Computed values

vdW-DF3-opt2 run on CoPS3 in C2/m finished: cell volume per atom = 17 Å³/atom
PBE run on VAu2 in Cmcm finished: cell volume per atom = 17 Å³/atom [lab value: volume 15.93 Å³/atom (diffraction)]
PBE0 run on mercury dichloride in Pnma (remark: it relaxed far from the starting structure) finished: cell volume per atom = 33 Å³/atom [lab value: volume 27.37 Å³/atom (diffraction)]
rev-vdW-DF2 run on NaCl-type terbium mononitride finished: cell volume per atom = 15 Å³/atom [lab value: volume 15.01 Å³/atom (diffraction)]
revPBE+D3 run on α-magnesium bismuthide finished: cell volume per atom = 27 Å³/atom
PBE0 run on Zr2Ga in I4/mcm finished: cell volume per atom = 20 Å³/atom [lab value: volume 20.39 Å³/atom (diffraction)]
BEEF-vdW run on tetragonal zircon BiVO4 in I41/amd finished: cell volume per atom = 15 Å³/atom [lab value: volume 14.63 Å³/atom (diffraction)]
LAK run on lanthanum oxysulfate in C2/c finished: cell volume per atom = 14 Å³/atom
AFQMC run on strontianite (strontium carbonate), single point on the r2SCAN geometry (remark: in a supercell of 20 atoms, carried to the infinite crystal by the RPA) finished: cell volume per atom = 13 Å³/atom [lab value: volume 12.84 Å³/atom (diffraction)]
r²SCAN+rVV10 run on antifluorite magnesium germanide in Fm-3m finished: cell volume per atom = 21 Å³/atom
MACE-MPA-0 (a learned potential that was trained on PBE), at its own relaxed structure and not DFT's run on anglesite (lead sulphate) in Pnma finished: cell volume per atom = 14 Å³/atom
r²SCAN+rVV10 run on K2Au2SnS4 in P-1 finished: cell volume per atom = 26 Å³/atom [lab value: volume 26.85 Å³/atom (diffraction)]